{"compound": "AlNi", "space_group": "R-3m, rhombohedral", "method": "EAM (force field)", "remark": "doubtful: it relaxed to a cell whose proportions differ from the given one's by over 8%; without LO-TO splitting", "highest Γ-point phonon frequency [cm-1]": 296}
{"compound": "Ag2H2OTe", "space_group": "Pm, monoclinic", "method": "PBEsol", "remark": "without LO-TO splitting", "highest Γ-point phonon frequency [cm-1]": 3553}
{"compound": "CdLi2Sb2Sr", "space_group": "Pmc21, orthorhombic", "method": "PET-MAD-S 1.6 (machine-learned potential)", "remark": "without LO-TO splitting", "highest Γ-point phonon frequency [cm-1]": 333}
{"compound": "CuPt-ordered As2GaIn", "space_group": "R3m, rhombohedral", "system": "+2.4% biaxial strain in the (0001) plane, other dimensions held", "method": "PET-OMat-S (machine-learned potential)", "remark": "without LO-TO splitting", "highest Γ-point phonon frequency [cm-1]": 222}
{"compound": "F4LuRb", "space_group": "R-3m, rhombohedral", "method": "PBEsol", "remark": "without LO-TO splitting", "highest Γ-point phonon frequency [cm-1]": 476}
{"compound": "Ba4Cl3Cu2P3", "space_group": "C2/m, monoclinic", "method": "SevenNet-l3i5 (machine-learned potential)", "remark": "doubtful: it relaxed to a cell whose proportions differ from the given one's by over 8%; without LO-TO splitting", "highest Γ-point phonon frequency [cm-1]": 498}
{"compound": "zincblende HgSe", "system": "+4.5% biaxial strain in the (001) plane", "method": "r²SCAN", "remark": "without LO-TO splitting", "highest Γ-point phonon frequency [cm-1]": 115, "experimental value": "unstrained HgSe (F-43m): highest zone-centre phonon 133 cm⁻¹ (90 K, Raman scattering)"}
{"compound": "Ca3In", "space_group": "Fm-3m", "system": "+0.75% biaxial strain in the (111) plane", "method": "CHGNet 0.3.0 (machine-learned potential)", "remark": "without LO-TO splitting", "highest Γ-point phonon frequency [cm-1]": 160}
{"compound": "B1 CSi", "system": "+3.6% uniaxial strain along [111], other dimensions held", "method": "PET-OMat-S (machine-learned potential)", "remark": "without LO-TO splitting", "highest Γ-point phonon frequency [cm-1]": 351, "experimental value": "unstrained CSi (3-layer polytype, F-43m): highest zone-centre phonon 795 cm⁻¹ (Raman)"}
{"compound": "Cd3GaN", "space_group": "Pm-3m, cubic", "method": "RPBE", "remark": "without LO-TO splitting", "highest Γ-point phonon frequency [cm-1]": 319}
{"compound": "B2 CoAl", "space_group": "Pm-3m", "system": "-0.5% biaxial strain in the (110) plane", "method": "PET-MAD-S 1.6 (machine-learned potential)", "remark": "without LO-TO splitting", "highest Γ-point phonon frequency [cm-1]": 364}
{"compound": "Au8O3S", "space_group": "P-42m, tetragonal", "method": "PBEsol", "remark": "without LO-TO splitting", "highest Γ-point phonon frequency [cm-1]": 602}
{"compound": "AlAs2Ga2Sb", "space_group": "Imm2, orthorhombic", "system": "-2.25% uniaxial strain along [100], other dimensions held", "method": "PET-OMAD-S (machine-learned potential)", "remark": "without LO-TO splitting", "highest Γ-point phonon frequency [cm-1]": 360}
{"compound": "FeNbSb half-Heusler", "method": "PBE", "remark": "without LO-TO splitting", "highest Γ-point phonon frequency [cm-1]": 256}
{"compound": "Cd3HgZn2Se6", "space_group": "P3m1", "method": "PET-MAD-S 1.6+D3(BJ) (machine-learned potential)", "remark": "without LO-TO splitting", "highest Γ-point phonon frequency [cm-1]": 235}
{"compound": "HfO8Ta2Zr", "space_group": "P-4m2, tetragonal", "method": "MACE-MPA-0 (machine-learned potential)", "remark": "without LO-TO splitting", "highest Γ-point phonon frequency [cm-1]": 612}